Zn6HfO8 (space group Fm-3m) by HISS (remark: without LO-TO splitting) => highest zone-center phonon 694 cm⁻¹
Be2PN3 (space group Cmc21), at 10 GPa by LDA => mean electronic relative permittivity 4.606, long-wavelength refractive index (mean over directions) 2.146
Sn3SeS5 (space group R3) by QSGW => theoretical band gap 2.55 eV
SrPtCu (space group P-6m2) by HSE06 (remark: doubtful: it includes the strain energy of another functional's geometry) => formation energy -0.51 eV per atom
Ta2W3Mn (space group R-3m) by AM05 => density of states within about 0.2 eV of the Fermi level 0.998 states/eV per atom, spin polarisation near the Fermi level 31.10 %, largest spin moment on one atom 1.488 μB
Ir2CuZn4 (space group Cmmm), lattice fixed to that of Ir2AuZn4 by r²SCAN => phonon-limited resistivity at 300 K 7.0 μΩ cm
RbNaCdSnS4 (space group I-4) by HSE06 => theoretical smallest direct gap 3.023 eV
CaAlAs (space group I4/mmm) by optB86b-vdW => lowest optical phonon at the zone centre (negative if imaginary) 60.11 cm⁻¹
Ag5Sn (space group R32), under biaxial strain of +2.4% in the (10-10) plane by r²SCAN => lowest optical phonon at the zone centre (negative if imaginary) 50.11 cm⁻¹
CdGa4P4Se (space group R3m), -0.5% uniaxial strain along [0001] by GW (G0W0 from PBE) => theoretical band gap 2.12 eV
ZnAsS3 (space group C2/m), under biaxial strain of +1.5% in the (001) plane by mBJ => theoretical band gap 2.49 eV
Ba2SnS4 (space group P21/m) by r2SCAN+SOC => volume 30.1 Å³ per atom; vs measured: Ba2SnS4 (Pna21): volume 29.54 Å³/atom (diffraction)